## 2H-vanadium(IV) telluride, two-dimensional crystal, 1 layer
rev-vdW-DF2 results
highest spin moment of any atom: 0.987 Bohr magnetons

## B20 CoGe (P213), (001) surface, 9.3 Å film
PBE results
highest spin moment of any atom: 0.498 Bohr magnetons

## shandite-type Co$_3$Sn$_2$S$_2$
PBE results
highest spin moment of any atom: 0.332 Bohr magnetons
experiment: ordered moment 0.33 μB (rhombohedral shandite, single crystal, for Co, 10 K, SQUID hysteresis loop)

## GeSi$_{11}$ (Cm), neutral point defect Va$_{\mathrm{Si}}$ (site 9 of 11), 36-atom cell
HSE06 results
highest spin moment of any atom: 0.202 Bohr magnetons

## MnI$_2$ (manganous iodide) (P-3m1), two-dimensional crystal, 1 layer
rev-vdW-DF2 results
remark: not the ground state
highest spin moment of any atom: 4.341 Bohr magnetons

## TiTaO4 (P21/c)
HSEsol results
highest spin moment of any atom: 0.666 Bohr magnetons

## rhombohedral chromic bromide
LDA results
highest spin moment of any atom: 2.748 Bohr magnetons
experiment: ordered moment 2.74 μB (rhombohedral layered, for Cr, 6 K, neutron powder diffraction)

## Rb$_2$MnS$_2$ (Ibam)
PW91 results
remark: not the ground state
highest spin moment of any atom: 4.355 Bohr magnetons

## cubic double perovskite barium yttrium ruthenium oxide
PBEsol results
remark: doubtful: the moment doesn't fit the electron count, so bands are partly filled on this k-mesh
highest spin moment of any atom: 1.814 Bohr magnetons
experiment: ordered moment 2.56 μB (powder, for Ru, 5 K, elastic neutron scattering)

## β-trigermanium tetranitride, neutral point defect Va$_{\mathrm{Ge}}$, 28-atom cell
PBE results
remark: doubtful
highest spin moment of any atom: 0.340 Bohr magnetons

## GeCrTe3 (R-3), sheet, 1 layer
r2SCAN+rVV10 results
highest spin moment of any atom: 3.271 Bohr magnetons

## MgNiO$_2$ (R-3m)
PBEsol results
highest spin moment of any atom: 1.527 Bohr magnetons

## CrOCl (chromium(III) oxide chloride), two-dimensional crystal
PBE+U results
highest spin moment of any atom: 2.991 Bohr magnetons

## cubic perovskite potassium trifluoromanganate
r2SCAN results
highest spin moment of any atom: 4.568 Bohr magnetons
experiment: ordered moment 5 μB (perovskite, for Mn)

## Nd$_2$NiO$_4$ (I4/mmm)
HSE06 results
highest spin moment of any atom: 2.810 Bohr magnetons
experiment: Nd2NiO4 (low-temperature tetragonal (LTT) Ruddlesden-Popper, P42/ncm): ordered moment 3.2 μB (powder, for Nd, 1.5 K, earlier experiment)

## TiVW$_2$O$_{10}$ (Pmm2)
PBE results
highest spin moment of any atom: 0.422 Bohr magnetons

## tausonite (strontium titanium trioxide), neutral point defect O$_{\mathrm{i}}$, 40-atom cell
LDA results
remark: doubtful
highest spin moment of any atom: 0.932 Bohr magnetons

## Li2VAlO4 (Pmmn)
WC results
highest spin moment of any atom: 1.727 Bohr magnetons

## Suzuki-type Na$_6$MnCl$_8$
r2SCAN+rVV10 results
highest spin moment of any atom: 4.466 Bohr magnetons

## MgMnRh$_4$O$_8$ (F-43m)
r2SCAN results
highest spin moment of any atom: 3.943 Bohr magnetons

## Sc$_9$Al$_9$SN$_{17}$ (P31m)
PBE results
highest spin moment of any atom: 0.174 Bohr magnetons

## V4GaS8 (F-43m), (001) surface, 9.7 Å film
PBE results
highest spin moment of any atom: 1.339 Bohr magnetons

## NiNbO$_4$ (P2/c), (001)-oriented surface, 5.0 Å film
HSE06 results
highest spin moment of any atom: 0.870 Bohr magnetons

## MgMnSeTe (Pm)
RPBE results
highest spin moment of any atom: 4.479 Bohr magnetons

## Co$_5$O$_8$ (F-43m)
r2SCAN results
highest spin moment of any atom: 2.712 Bohr magnetons

## Li$_6$VBr$_7$Cl (I4mm)
rSCAN results
highest spin moment of any atom: 2.659 Bohr magnetons

## Li2CoTiO4 (C2/m)
r2SCAN results
highest spin moment of any atom: 2.554 Bohr magnetons

## MnTiO$_3$ (manganese metatitanate) (R3c)
r2SCAN results
highest spin moment of any atom: 4.416 Bohr magnetons
experiment: ordered moment 3.9 μB (for Mn, at 2 K, by neutron diffraction)

## Li$_4$AgF$_5$ (R-3m), point defect Pb$_{\mathrm{Ag}}$, 1 in 4
PBE+D3 results
highest spin moment of any atom: 0.297 Bohr magnetons

## TiCrCl$_6$, two-dimensional crystal
PBEsol results
highest spin moment of any atom: 2.796 Bohr magnetons

## hübnerite (manganese tungsten oxide), (001)-oriented surface, 7.5 Å film
PBE+U results
highest spin moment of any atom: 4.502 Bohr magnetons

## ordered CdSe$_{0.5}$Te$_{0.5}$ (P3m1), neutral point defect Va$_{\mathrm{Cd}}$ (site 2 of 6), 36-atom cell
PBE+D3(BJ) results
highest spin moment of any atom: 0.000 Bohr magnetons